Relaxed structures from a DFT study of Ce on Al's site in MgAl2O4 (Fd-3m)

They can include metastable forms and reference structures, such as a clean host or a free molecule. Learned potentials proposed many of the starting structures, and made any amorphous part.

A periodic cell (Al23CeMg12O48, charge +1), relaxed in r2SCAN with forces of up to 0.18 eV/Å left:
84
Lattice="-8.0847 -4.0424 4.0424 -4.0424 4.0424 8.0847 -4.0424 8.0847 -4.0424" pbc="T T T"
O -5.905 6.153 -1.935
Al -3.979 6.17 -1.904
O -9.937 3.975 -0.123
Al -8.033 4.041 -0.051
O -5.98 7.951 -0.113
Al -2.023 2.024 0.007
O -7.96 5.917 0.039
Al -6.061 6.062 -0.002
O -4.163 6.207 -0.04
O -3.923 1.903 0.116
O -6.143 4.172 0.111
Mg -7.061 1.008 1.016
Mg -11.163 4.999 0.961
Mg -7.055 9.123 0.951
O -3.928 0.099 1.91
O -2.137 1.907 1.915
O -7.961 4.107 1.853
Al -8.144 5.954 1.903
O -6.217 5.971 1.932
O -8.28 7.882 1.872
Al -2.026 0.001 2.02
O -10.159 1.965 1.965
Al -4.04 2.02 2.02
Al -6.054 4.038 2.02
Al -9.999 0.062 2.125
O -5.943 2.132 2.125
O -4.152 3.941 2.13
O -10.048 6.116 2.076
O -8.15 -0.104 2.164
O -12.246 3.975 2.187
Mg -5.057 -1.011 3.02
Mg -4.992 7.043 3.013
Mg -9.044 3.083 3.079
O -8.285 5.903 3.838
O -10.254 7.882 3.843
O -8.21 -1.93 3.913
O -4.156 2.136 3.924
O -5.945 3.923 3.932
O -9.959 -0.104 3.974
Al -8.082 -0.002 4.041
Al -6.057 2.015 4.034
Al -4.033 4.041 4.034
Al -10.221 5.954 3.98
Ce -8.082 8.082 4.042
O -6.205 0.101 4.109
Al -12.175 4.041 4.091
O -7.955 1.927 4.169
O -10.271 4.107 4.163
O -12.085 5.917 4.164
O -5.91 8.286 4.24
O -7.88 10.261 4.245
Mg -11.108 1.008 5.062
Mg -7.048 4.996 5.076
Mg -11.174 9.123 5.069
O -8.014 0.101 5.918
O -3.931 4.159 5.946
O -10.191 5.971 5.906
Al -6.165 -0.065 5.959
O -6.151 1.865 5.973
O -12.013 4.173 5.981
Al -8.09 2.015 6.066
Al -10.103 4.038 6.069
Al -12.125 6.063 6.062
O -12.237 7.952 6.144
O -9.999 2.133 6.18
O -8.192 3.922 6.178
O -14.059 6.153 6.218
O -5.971 6.217 6.152
O -7.884 8.285 6.213
Mg -9.103 -1.011 7.066
Mg -5.074 3.084 7.05
Mg -9.11 7.043 7.133
O -8.2 2.137 7.967
O -9.994 3.94 7.972
O -12.164 6.207 7.961
Al -10.103 2.019 8.083
Al -8.089 4.041 8.09
Al -14.029 6.171 8.145
O -10.213 0.098 8.195
O -12.007 1.903 8.2
O -6.177 4.159 8.193
O -10.208 1.907 9.986
Al -10.104 0.001 10.097
Al -12.117 2.024 10.1

A periodic cell (Al23CeMg12O48, charge -1, atomic moments summing to 1.4 μB), relaxed in r2SCAN with forces of up to 0.15 eV/Å left:
84
Lattice="-8.0847 -4.0424 4.0424 -4.0424 4.0424 8.0847 -4.0424 8.0847 -4.0424" pbc="T T T"
Al -6.074 8.075 -2.006
O -5.914 6.159 -1.93
Al -3.936 6.181 -1.892
O -3.801 4.326 -1.771
O -9.883 3.99 -0.153
Al -7.996 4.037 -0.093
O -6.019 7.954 -0.097
Al -1.999 2.012 0.013
O -7.941 5.887 0.001
Al -6.063 6.057 -0.005
O -4.189 6.233 -0.011
O -3.914 1.901 0.123
O -6.106 4.162 0.085
Mg -11.191 4.897 0.932
Mg -7.092 1.014 1.014
Mg -7.103 9.105 0.991
O -7.933 4.081 1.785
O -8.316 7.805 1.779
O -3.939 0.101 1.913
O -2.139 1.905 1.926
Al -8.194 5.935 1.878
O -6.215 5.96 1.917
O -10.09 2.016 2.034
Al -4.04 2.022 2.022
Al -6.052 4.048 2.003
O -10.127 6.077 1.996
Al -10.007 0.076 2.116
O -5.94 2.136 2.121
O -4.143 3.943 2.128
O -8.131 -0.118 2.19
O -12.276 3.99 2.241
Mg -5.058 -1.011 3.049
Mg -9.013 3.191 3.111
Mg -5.044 7.053 3.071
O -8.412 5.725 3.713
O -10.346 7.804 3.807
O -8.185 -1.946 3.939
O -4.161 2.144 3.925
O -5.953 3.948 3.93
Al -10.246 5.935 3.929
O -9.934 -0.118 3.992
Al -8.078 0.003 4.045
Al -6.073 2.037 4.038
Al -4.042 4.046 4.042
O -6.222 0.126 4.1
Al -12.216 4.036 4.128
Ce -8.073 8.046 4.05
O -7.966 1.954 4.157
O -10.339 4.081 4.191
O -12.123 5.887 4.183
O -7.789 10.383 4.334
Mg -11.109 1.014 5.032
Mg -7.092 5.12 5.03
Mg -11.132 9.105 5.02
O -8.024 0.126 5.902
O -6.174 1.895 5.949
O -10.205 5.961 5.908
Al -6.151 -0.081 5.973
O -3.92 4.14 5.954
O -12.038 4.162 6.018
Al -14.13 8.075 6.05
Al -8.085 2.037 6.051
Al -10.12 4.048 6.072
Al -12.128 6.057 6.061
O -12.221 7.954 6.105
O -10.003 2.136 6.183
O -8.194 3.949 6.17
O -14.054 6.16 6.21
O -5.914 6.179 6.21
Mg -9.074 -1.011 7.065
Mg -5.033 3.013 7.092
Mg -9.054 7.052 7.082
O -12.134 6.233 7.935
O -8.199 2.144 7.962
O -9.995 3.943 7.98
Al -10.102 2.022 8.083
Al -8.081 4.046 8.082
O -10.21 0.101 8.185
O -12.001 1.901 8.209
O -6.17 4.14 8.204
Al -14.015 6.182 8.188
O -13.893 4.329 8.323
O -10.198 1.905 9.985
Al -12.111 2.012 10.124

A periodic cell (Al23CeMg12O48, charge -3, atomic moments summing to 1.4 μB), relaxed in r2SCAN with forces of up to 0.22 eV/Å left:
84
Lattice="-8.0847 -4.0424 4.0424 -4.0424 4.0424 8.0847 -4.0424 8.0847 -4.0424" pbc="T T T"
Al -6.086 8.085 -1.984
O -5.918 6.204 -1.904
Al -3.9 6.236 -1.863
O -3.703 4.433 -1.704
O -9.825 4.036 -0.189
Al -7.943 4.042 -0.148
O -6.068 7.977 -0.06
Al -2 2.008 -0.001
O -6.058 4.131 0.012
O -7.917 5.874 -0.029
Al -6.058 6.051 -0.02
O -4.207 6.258 0.01
O -3.917 1.903 0.109
Mg -11.225 4.801 0.899
Mg -7.112 1.021 0.999
Mg -7.167 9.099 1.108
O -7.887 4.048 1.723
O -8.367 7.715 1.746
O -6.184 5.895 1.847
O -3.948 0.104 1.905
O -2.146 1.911 1.92
Al -8.188 5.901 1.867
Al -4.04 2.017 2.015
Al -6.031 4.03 1.951
O -10.166 6.008 1.954
O -10.019 2.119 2.102
O -5.934 2.122 2.111
O -4.13 3.928 2.122
O -8.103 -0.12 2.213
Al -9.966 0.174 2.158
O -12.312 4.036 2.298
Mg -5.049 -1.022 3.06
Mg -5.2 7.047 3.138
Mg -8.96 3.329 3.162
O -8.469 5.575 3.653
O -10.378 7.713 3.754
O -8.186 -1.963 3.937
O -4.164 2.135 3.926
O -5.963 3.945 3.909
Al -10.256 5.9 3.937
O -9.91 -0.121 4.021
Al -6.086 2.038 4.034
Al -4.059 4.042 4.048
Al -8.068 -0.005 4.055
O -6.227 0.121 4.09
O -7.984 1.956 4.14
Ce -8.054 8.065 4.072
Al -12.271 4.042 4.18
O -10.399 4.048 4.236
O -12.153 5.873 4.207
O -7.696 10.549 4.427
Mg -11.126 1.02 5.01
Mg -7.12 5.181 5.009
Mg -11.012 9.098 4.957
O -8.033 0.121 5.896
O -6.221 1.903 5.903
O -10.278 5.894 5.94
Al -6.151 -0.133 5.971
Al -8.09 2.037 6.038
O -3.926 4.137 5.96
Al -14.109 8.084 6.038
Al -10.173 4.029 6.093
O -12.111 4.13 6.066
Al -12.144 6.051 6.066
O -12.184 7.975 6.055
O -10.014 2.121 6.19
O -8.215 3.942 6.162
O -14.03 6.201 6.208
O -5.917 6.214 6.205
Mg -8.984 7.046 6.922
Mg -9.063 -1.022 7.075
Mg -5.007 2.895 7.117
O -12.114 6.256 7.917
O -8.197 2.133 7.96
O -10.001 3.927 7.994
Al -10.108 2.016 8.084
Al -8.076 4.041 8.066
O -10.219 0.103 8.177
O -12.015 1.903 8.206
O -6.163 4.137 8.198
Al -13.986 6.235 8.225
O -13.829 4.431 8.419
O -10.204 1.911 9.978
Al -12.125 2.008 10.123

A periodic cell (Al23CeMg12O48, charge -3, atomic moments summing to 2.4 μB), relaxed in r2SCAN with forces of up to 0.22 eV/Å left:
84
Lattice="-8.0847 -4.0424 4.0424 -4.0424 4.0424 8.0847 -4.0424 8.0847 -4.0424" pbc="T T T"
O -5.935 6.226 -1.916
Al -3.929 6.204 -1.892
O -3.641 4.438 -1.638
O -9.877 3.999 -0.184
Al -7.971 4.024 -0.133
O -6.062 7.967 -0.085
Al -1.991 2.034 0.013
O -6.079 4.132 0.016
O -7.941 5.873 -0.029
Al -6.068 6.039 -0.033
O -4.224 6.25 -0.002
O -3.919 1.927 0.104
Mg -11.203 4.837 0.918
Mg -7.1 1.033 0.989
Mg -7.133 9.082 1.049
O -7.893 4.05 1.724
O -6.204 5.904 1.841
O -8.362 7.77 1.756
O -3.948 0.129 1.909
O -2.137 1.927 1.927
Al -8.18 5.917 1.872
O -10.142 6.023 1.943
Al -4.039 2.039 2.003
O -10.058 2.178 2.049
Al -6.038 4.036 1.952
Al -2.045 0.011 2.053
Al -9.961 0.148 2.15
O -5.93 2.134 2.117
O -4.132 3.945 2.12
O -8.085 -0.101 2.214
O -12.303 4.012 2.256
Mg -5.046 -1.01 3.044
Mg -8.96 3.34 3.165
Mg -5.228 7.029 3.158
O -8.492 5.538 3.647
O -10.425 7.726 3.694
O -4.151 2.149 3.931
O -5.95 3.952 3.928
O -8.157 -1.949 3.952
O -9.877 -0.104 4.029
Al -6.06 2.056 4.046
Al -4.048 4.063 4.034
Al -10.267 5.905 3.957
Al -8.051 0.016 4.051
O -6.208 0.141 4.088
Ce -8.074 7.993 4.113
O -7.943 1.988 4.169
Al -12.266 4.021 4.164
O -10.409 4.033 4.235
O -12.168 5.858 4.201
O -7.811 10.414 4.325
Mg -11.126 1.025 4.986
Mg -7.115 5.232 5.029
Mg -10.989 9.018 5.029
O -8.019 0.141 5.882
O -3.908 4.144 5.95
O -10.311 5.851 5.947
Al -6.148 -0.147 5.952
O -6.137 1.883 5.969
Al -14.118 8.069 6.037
Al -8.063 2.039 6.066
Al -10.176 4.008 6.094
O -12.136 4.103 6.061
Al -12.168 6.013 6.076
O -12.229 7.937 6.068
O -9.998 2.111 6.195
O -8.192 3.93 6.177
O -14.077 6.166 6.214
O -5.857 6.183 6.251
Mg -9.01 7.078 6.857
Mg -9.039 -1.001 7.071
Mg -5.044 3.05 7.089
O -12.143 6.24 7.92
O -8.159 2.123 7.985
O -9.992 3.916 7.998
Al -10.086 2.011 8.089
Al -8.079 4.059 8.072
O -10.209 0.101 8.177
O -11.996 1.913 8.21
O -6.17 4.163 8.215
Al -14.03 6.204 8.215
O -13.827 4.418 8.434
O -10.191 1.904 9.984
Al -12.098 2.022 10.131

A periodic cell (Al23CeMg12O48, charge -2, atomic moments summing to 0.9 μB), relaxed in r2SCAN with forces of up to 0.14 eV/Å left:
84
Lattice="-8.0847 -4.0424 4.0424 -4.0424 4.0424 8.0847 -4.0424 8.0847 -4.0424" pbc="T T T"
Al -6.082 8.084 -1.989
O -5.925 6.196 -1.903
Al -3.928 6.207 -1.884
O -3.746 4.383 -1.741
O -9.853 4.014 -0.172
Al -7.969 4.039 -0.118
O -6.041 7.968 -0.07
Al -2.004 2.015 0.002
O -7.93 5.879 -0.009
Al -6.06 6.056 -0.008
O -4.196 6.243 -0.001
O -3.919 1.904 0.114
O -6.081 4.144 0.052
Mg -11.213 4.847 0.909
Mg -7.099 1.019 1.007
Mg -7.132 9.097 1.061
O -7.911 4.063 1.76
O -8.362 7.759 1.758
O -3.945 0.106 1.913
O -2.142 1.911 1.921
Al -8.191 5.918 1.875
O -6.197 5.922 1.882
Al -4.04 2.021 2.02
Al -6.041 4.038 1.98
O -10.145 6.023 1.97
Al -9.988 0.136 2.138
O -10.062 2.076 2.066
O -5.937 2.128 2.122
O -4.135 3.934 2.128
O -8.119 -0.116 2.199
O -12.295 4.014 2.268
Mg -5.051 -1.019 3.055
Mg -8.987 3.247 3.136
Mg -5.136 7.062 3.103
O -8.437 5.666 3.688
O -10.372 7.746 3.754
O -8.189 -1.952 3.933
O -4.158 2.14 3.931
O -5.956 3.943 3.924
Al -10.251 5.912 3.924
O -9.925 -0.117 4.005
Al -8.078 0.001 4.045
Al -6.072 2.033 4.043
Al -4.045 4.046 4.043
O -6.229 0.122 4.088
Ce -8.075 8.057 4.059
O -7.967 1.956 4.157
Al -12.241 4.036 4.154
O -10.364 4.062 4.212
O -12.135 5.876 4.193
O -7.748 10.464 4.369
Mg -11.117 1.019 5.025
Mg -7.109 5.138 5.022
Mg -11.047 9.093 4.989
O -8.035 0.121 5.892
O -6.179 1.88 5.945
O -10.239 5.926 5.921
Al -6.167 -0.133 5.955
O -12.071 4.145 6.044
O -3.92 4.143 5.954
Al -14.113 8.082 6.042
Al -8.081 2.03 6.053
Al -10.143 4.038 6.083
Al -12.132 6.055 6.062
O -12.194 7.968 6.08
O -10.002 2.127 6.188
O -8.201 3.939 6.17
O -14.034 6.187 6.205
O -5.923 6.202 6.197
Mg -9.019 7.057 6.995
Mg -9.067 -1.017 7.072
Mg -5.022 2.978 7.104
O -12.124 6.244 7.928
O -8.19 2.136 7.968
O -9.996 3.934 7.989
Al -10.103 2.02 8.084
Al -8.08 4.043 8.08
O -10.212 0.105 8.179
O -12.013 1.906 8.202
O -6.169 4.144 8.204
Al -14.004 6.208 8.204
O -13.87 4.384 8.382
O -10.203 1.91 9.981
Al -12.12 2.015 10.119

A periodic cell (Al23CeMg12O48, charge -2, atomic moments summing to 1.9 μB), relaxed in r2SCAN with forces of up to 0.22 eV/Å left:
84
Lattice="-8.0847 -4.0424 4.0424 -4.0424 4.0424 8.0847 -4.0424 8.0847 -4.0424" pbc="T T T"
O -5.922 6.171 -1.95
Al -3.927 6.199 -1.906
O -3.709 4.4 -1.696
O -9.895 4.002 -0.17
Al -7.985 4.028 -0.127
O -6.047 7.953 -0.113
Al -2.001 2.035 0.009
O -6.088 4.123 0.004
O -7.943 5.88 -0.024
Al -6.061 6.031 -0.044
O -4.21 6.245 -0.026
O -3.915 1.911 0.122
Mg -11.189 4.898 0.935
Mg -7.114 1.033 0.991
Mg -7.115 9.081 1.021
O -7.903 4.049 1.73
O -6.191 5.901 1.83
O -8.319 7.783 1.809
O -3.944 0.106 1.905
O -2.141 1.911 1.921
Al -8.163 5.915 1.874
Al -2.04 -0.006 2.03
Al -4.04 2.023 2.015
Al -6.04 4.026 1.953
O -10.137 6.074 1.988
O -10.07 2.127 2.053
O -5.934 2.123 2.118
O -4.137 3.936 2.121
O -8.091 -0.093 2.228
Al -9.956 0.171 2.168
O -12.293 4.001 2.228
Mg -5.059 -1.008 3.044
Mg -5.176 7.023 3.127
Mg -8.969 3.296 3.155
O -8.464 5.565 3.659
O -10.315 7.783 3.805
O -8.178 -1.94 3.946
O -4.151 2.142 3.931
O -5.952 3.936 3.925
O -9.896 -0.094 4.032
Al -6.059 2.04 4.048
Al -4.052 4.057 4.036
Al -10.25 5.915 3.957
Al -8.05 0.008 4.073
O -6.2 0.132 4.119
Al -12.251 4.028 4.139
Ce -7.994 7.947 4.129
O -7.946 1.969 4.177
O -10.394 4.049 4.22
O -12.148 5.88 4.18
O -7.811 10.358 4.314
Mg -11.133 1.032 5.01
Mg -7.101 5.168 5.023
Mg -11.103 9.081 5.009
O -8.005 0.133 5.924
O -10.293 5.901 5.932
Al -6.13 -0.106 5.994
O -6.139 1.879 5.985
O -12.119 4.124 6.035
O -3.925 4.157 5.95
Al -8.076 2.04 6.065
Al -10.17 4.027 6.083
Al -12.166 6.031 6.062
O -12.237 7.953 6.077
O -10.006 2.123 6.19
O -8.199 3.936 6.171
O -14.074 6.171 6.201
O -5.901 6.225 6.223
Mg -8.996 7.023 6.948
Mg -9.08 -1.008 7.065
Mg -5.029 3.045 7.095
O -12.15 6.245 7.913
O -8.193 2.142 7.972
O -10.003 3.936 7.986
Al -10.109 2.023 8.084
Al -8.088 4.057 8.071
O -10.219 0.106 8.18
O -12.002 1.911 8.208
O -6.174 4.157 8.198
Al -14.03 6.199 8.196
O -13.82 4.4 8.415
O -10.203 1.911 9.983
Al -10.094 -0.006 10.084
Al -12.115 2.035 10.123

A periodic cell (Al23CeMg12O48, atomic moments summing to 0.9 μB), relaxed in r2SCAN with forces of up to 0.33 eV/Å left:
84
Lattice="-8.0847 -4.0424 4.0424 -4.0424 4.0424 8.0847 -4.0424 8.0847 -4.0424" pbc="T T T"
Al -6.062 8.08 -2.017
O -5.906 6.154 -1.936
Al -3.959 6.168 -1.906
O -3.801 4.275 -1.792
O -9.909 3.983 -0.138
Al -8.016 4.041 -0.063
O -5.987 7.953 -0.109
Al -2.015 2.022 0.002
O -7.942 5.902 0.024
Al -6.054 6.062 -0.003
O -4.167 6.221 -0.026
O -3.919 1.9 0.117
O -6.123 4.172 0.106
Mg -11.169 4.954 0.948
Mg -7.074 1.008 1.013
Mg -7.069 9.108 0.965
O -7.941 4.098 1.829
O -8.307 7.849 1.791
O -3.927 0.098 1.913
O -2.132 1.906 1.916
Al -8.152 5.954 1.902
O -6.205 5.968 1.932
O -10.126 1.995 1.992
Al -4.034 2.018 2.019
Al -6.047 4.041 2.013
O -10.069 6.086 2.049
Al -9.994 0.081 2.121
O -5.936 2.13 2.121
O -4.14 3.939 2.125
O -8.133 -0.115 2.18
O -12.253 3.982 2.207
Mg -5.05 -1.014 3.036
Mg -4.997 7.057 3.032
Mg -9.025 3.128 3.092
O -8.311 5.81 3.806
O -10.325 7.848 3.81
O -8.204 -1.948 3.913
O -4.149 2.137 3.921
O -5.935 3.923 3.928
O -9.937 -0.114 3.983
Al -8.074 -0.004 4.042
Al -6.053 2.015 4.035
Al -4.025 4.039 4.032
Al -10.214 5.954 3.966
Ce -8.072 8.074 4.042
O -6.213 0.108 4.1
Al -12.179 4.04 4.099
O -7.949 1.941 4.168
O -10.288 4.097 4.175
O -12.093 5.902 4.174
O -7.841 10.342 4.275
Mg -11.102 1.009 5.043
Mg -11.151 9.107 5.048
Mg -7.056 4.998 5.061
O -8.017 0.108 5.904
O -3.923 4.155 5.941
O -10.183 5.968 5.912
Al -6.153 -0.082 5.963
O -6.145 1.874 5.971
O -12.011 4.172 5.993
Al -8.081 2.014 6.064
Al -10.103 4.041 6.069
Al -12.118 6.062 6.061
O -12.227 7.952 6.129
Al -14.134 8.081 6.053
O -9.995 2.13 6.181
O -8.189 3.923 6.183
O -14.052 6.155 6.211
O -5.965 6.207 6.151
Mg -9.081 -1.015 7.066
Mg -5.051 3.075 7.066
Mg -9.083 7.058 7.119
O -12.142 6.222 7.948
O -8.195 2.137 7.968
O -9.992 3.938 7.976
Al -10.097 2.017 8.083
Al -8.085 4.04 8.092
O -10.204 0.097 8.189
O -11.999 1.899 8.197
O -6.175 4.155 8.195
Al -14.022 6.169 8.158
O -13.907 4.276 8.314
O -10.2 1.907 9.985
Al -12.114 2.021 10.102

A periodic cell (Al23CeMg12O48, charge -2, atomic moments summing to 1.9 μB), relaxed in r2SCAN with forces of up to 0.18 eV/Å left:
84
Lattice="-8.0847 -4.0424 4.0424 -4.0424 4.0424 8.0847 -4.0424 8.0847 -4.0424" pbc="T T T"
Al -6.078 8.088 -1.986
O -5.92 6.196 -1.907
Al -3.93 6.21 -1.89
O -3.73 4.39 -1.738
O -9.847 4.019 -0.178
Al -7.962 4.037 -0.12
O -6.04 7.97 -0.067
Al -2.007 2.021 -0.003
O -6.072 4.141 0.047
O -7.921 5.874 -0.009
Al -6.055 6.055 -0.009
O -4.193 6.244 -0.003
O -3.917 1.907 0.107
Mg -11.213 4.839 0.905
Mg -7.094 1.021 1.002
Mg -7.131 9.091 1.084
O -8.367 7.738 1.747
O -7.898 4.055 1.758
O -3.938 0.106 1.909
O -2.138 1.913 1.917
Al -8.176 5.909 1.884
O -6.188 5.914 1.88
Al -4.033 2.019 2.019
Al -6.032 4.031 1.974
O -10.139 6.004 1.981
Al -9.978 0.156 2.139
O -10.059 2.091 2.06
O -5.927 2.122 2.122
O -4.128 3.93 2.127
O -8.113 -0.111 2.2
O -12.296 4.019 2.271
Mg -5.04 -1.022 3.057
Mg -8.977 3.253 3.141
Mg -5.139 7.062 3.105
O -8.42 5.641 3.699
O -10.366 7.743 3.752
O -8.196 -1.959 3.921
O -4.147 2.133 3.934
O -5.943 3.931 3.926
Al -10.234 5.911 3.941
O -9.916 -0.111 4.004
Al -8.071 0 4.045
Al -6.056 2.022 4.046
Al -4.036 4.043 4.041
O -6.225 0.113 4.089
Ce -8.061 8.055 4.052
O -7.949 1.959 4.167
Al -12.237 4.037 4.156
O -10.36 4.056 4.219
O -12.125 5.876 4.196
O -7.754 10.485 4.365
Mg -11.115 1.021 5.024
Mg -7.094 5.106 5.018
Mg -11.038 9.091 4.987
O -8.027 0.113 5.891
O -3.918 4.151 5.949
O -10.234 5.917 5.928
Al -6.162 -0.154 5.955
O -6.154 1.863 5.963
O -12.069 4.142 6.046
Al -14.102 8.089 6.039
Al -8.07 2.023 6.06
Al -10.142 4.032 6.084
Al -12.125 6.055 6.062
O -12.184 7.971 6.078
O -9.993 2.123 6.189
O -8.189 3.933 6.172
O -14.021 6.199 6.197
O -5.941 6.22 6.176
Mg -9.012 7.062 6.98
Mg -9.061 -1.023 7.076
Mg -5.015 3.002 7.097
O -12.118 6.245 7.924
O -8.182 2.134 7.968
O -9.988 3.931 7.987
Al -10.097 2.02 8.083
Al -8.074 4.043 8.078
O -10.206 0.107 8.178
O -12.009 1.908 8.199
O -6.166 4.15 8.197
Al -14.008 6.211 8.187
O -13.851 4.394 8.388
O -10.198 1.914 9.978
Al -12.119 2.022 10.109

A periodic cell (Al51CeMg26O104, charge +1), relaxed in r2SCAN:
182
Lattice="12.1271 4.0424 0 4.0424 0 12.1271 0 -12.1271 4.0424" pbc="T T T"
Mg 9.09 1.004 1.01
O 1.906 -2.122 1.92
O 9.988 -2.124 1.913
O 4.145 0.048 1.856
O 12.231 0.132 1.933
Al 2.021 -4.028 2.032
Al 8.084 -2.015 2.018
Al 6.062 -0.014 2.016
Al 12.118 2.03 2.035
O 3.935 -4.142 2.135
O 6.178 -1.915 2.13
O 7.967 -0.101 2.135
O 10.196 2.126 2.134
Mg 7.086 -5.039 3.031
Mg 3.031 -1.017 3.036
Mg 11.107 -1 3.029
O 6.184 -8.21 3.936
O 11.996 -5.953 3.909
O 3.926 -5.942 3.932
O 10.191 -4.151 3.905
O 2.134 -4.149 3.945
O 7.974 -1.912 3.93
O 6.174 -0.116 3.925
O 11.988 2.118 3.942
Al 8.093 -8.091 4.039
Al 2.014 -6.059 4.026
Al 10.094 -6.066 4.026
Al 4.044 -4.032 4.039
Al 12.081 -4.029 3.991
Al 6.068 -2.026 4.04
Al 8.083 -0.01 4.048
Al 10.088 2.005 4.043
O 4.146 -10.274 4.092
O 1.855 -7.98 4.084
O 9.996 -7.976 4.148
O 12.235 -2.113 4.143
O 8.184 -6.177 4.152
O 5.956 -3.938 4.158
O 4.157 -2.126 4.154
O 1.849 0.049 4.15
O 9.986 0.103 4.157
O 8.187 1.9 4.169
Mg 0.95 -11.176 4.993
Mg 5.084 -7.047 4.99
Mg 9.102 -3.023 5.042
Mg 13.13 1.018 5.046
Mg 5.081 0.949 5.084
Al 3.975 -10.226 5.945
O 3.84 -8.286 5.915
Al 1.9 -8.151 5.939
O 8.196 -7.967 5.946
O 9.997 -6.176 5.939
O 12.174 -3.937 5.89
O 5.906 -10.206 5.968
O 1.923 -6.22 5.959
O 4.166 -3.925 5.95
O 5.956 -2.12 5.95
Al 12.115 -2.017 6.049
O 8.184 0.111 5.959
O 9.997 1.903 5.959
O 2.068 -10.056 6.112
Al 10.099 -8.09 6.06
Al 8.099 -6.056 6.058
Al 6.076 -4.025 6.063
Al 4.043 -2.021 6.064
Al 10.106 0 6.064
Al 8.097 2.017 6.079
Al 14.136 4.026 6.064
O 11.994 -8.203 6.185
O 6.164 -5.963 6.218
O 7.983 -4.15 6.152
O 2.129 -1.922 6.177
O 10.215 -1.903 6.168
O 3.919 -0.116 6.177
O 12.029 -0.111 6.168
Mg 7.136 -9.124 7.049
Mg 3.004 -4.991 7.043
Mg 11.108 -5.058 7.064
Mg 7.082 -1.018 7.081
O 3.839 -10.254 7.885
O 1.872 -8.286 7.881
Al 1.899 -10.225 8.019
O 10.182 -8.215 7.979
O 8.04 -5.899 7.977
O 6.235 -4.091 7.977
O 3.927 -1.916 7.974
O 12.025 -1.899 7.959
O 10.226 -0.102 7.97
Ce 4.043 -8.085 8.085
Al 12.073 -8.125 8.105
Al 8.138 -4.002 8.065
Al 10.123 -2.005 8.083
Al 4.04 -0.01 8.088
Al 12.129 0.01 8.079
Al 14.144 2.027 8.088
O 12.171 -6.228 8.193
Al 6.186 -5.944 8.15
O 10.029 -3.913 8.19
O 8.224 -2.117 8.185
O 5.951 0.108 8.183
O 14.038 0.117 8.203
O 12.239 1.913 8.197
O 6.213 -7.883 8.289
O 4.246 -5.916 8.285
Mg 9.103 -7.069 9.106
Mg 5.055 -3.025 9.092
Mg 13.076 -3.003 9.122
Mg 9.105 1.001 9.099
O 12.229 -7.977 10.018
O 14.047 -6.164 9.951
O 8.217 -3.923 9.985
O 10.016 -2.125 9.993
O 4.149 0.1 9.993
O 12.246 0.101 9.992
O 14.034 1.916 9.997
O 6.016 -6.113 10.057
Al 12.112 -6.071 10.111
Al 10.113 -4.037 10.109
Al 8.094 -2.029 10.092
Al 6.063 -0.014 10.096
Al 14.151 0.015 10.111
Al 12.128 2.015 10.108
O 6.161 -9.95 10.211
Al 6.184 -8.019 10.231
O 10.215 -5.951 10.23
Al 4.11 -5.943 10.225
O 12.016 -4.16 10.223
O 6.179 -1.919 10.208
O 14.307 -1.921 10.202
O 7.981 -0.131 10.195
O 10.224 2.124 10.214
O 8.037 -8.19 10.28
O 4.245 -7.883 10.254
O 3.94 -4.09 10.271
Mg 11.109 -9.104 11.127
Mg 11.122 -1.004 11.117
Mg 15.152 3.027 11.112
Mg 3.001 -9.123 11.18
Mg 7.135 -4.993 11.177
O 7.977 -10.014 12.028
O 14.256 -8.189 12.012
O 12.027 -5.949 12.017
O 10.216 -4.151 12.021
O 7.982 -1.934 11.997
O 6.178 -0.128 11.999
O 14.242 -0.107 12.015
O 12.013 2.125 12.026
Al 6.071 -10.11 12.145
O 6.23 -8.189 12.086
Al 10.117 -6.061 12.143
O 3.939 -5.895 12.078
Al 12.119 -4.036 12.13
Al 6.064 -2.021 12.128
Al 14.148 -2.01 12.139
Al 8.099 -0.045 12.083
Al 10.107 2.009 12.115
O 4.159 -10.227 12.238
Al 8.13 -8.097 12.179
Al 4.029 -3.996 12.171
O 14.028 -3.917 12.233
O 12.241 -2.125 12.227
O 10.013 0.108 12.238
O 10.02 -7.976 12.264
O 8.215 -6.173 12.262
O 5.95 -3.914 12.255
O 4.146 -2.107 12.257
Mg 13.126 -7.087 13.139
Mg 9.102 -3.027 13.142
Mg 5.056 -7.066 13.151
O 5.948 -10.23 14.041
O 12.229 -3.923 14.029
Al 4.033 -10.115 14.142
O 8.218 -7.974 14.07
O 10.009 -6.171 14.058
Al 14.13 -4.042 14.134
O 3.909 -8.195 14.228
Al 10.125 -8.085 14.162
Al 8.094 -6.054 14.156
O 14.245 -5.956 14.239
O 12.025 -8.203 14.267
O 6.179 -5.938 14.256
Mg 7.071 -9.103 15.147
